tantalum oxide Ta$_2$O$_5$ in #8; r²SCAN; calculated direct band gap with SOC 3.64 eV [measured: Ta2O5 (Amm2): band gap = 4.0 eV (powder, diffuse reflectance)]
YPb$_2$SbO$_6$ in #12; r²SCAN; calculated direct band gap with SOC 2.55 eV
SnAuBaNaS$_4$ in #82; r2SCAN+rVV10; calculated direct band gap with SOC 1.31 eV
RbLiBi2Se4 in Cmcm; r2SCAN+rVV10; calculated direct band gap with SOC 0.20 eV